First-principles data

## cubic perovskite SrNbO₃ [Pm-3m, no. 221], at 5 GPa
optB86b-vdW results
atomic volume: 13.1 Å3/atom
expt.: SrNbO3 (Pnma) at ambient pressure: volume 13.07 Å³/atom (diffraction)

## SnO2 [P21/c]
DFT-PBEsol results
atomic volume: 13.9 Å3/atom
expt.: SnO2 (P42/mnm): volume 11.91 Å³/atom (diffraction)

## FeRh₂In₃ [P4/mmm, no. 123]
DFT-r2SCAN results
remark: not the ground state
atomic volume: 16.5 Å3/atom

## Li₂RaGeSe₄ [I-42m, no. 121]
DFT-HSE06 results
atomic volume: 26.7 Å3/atom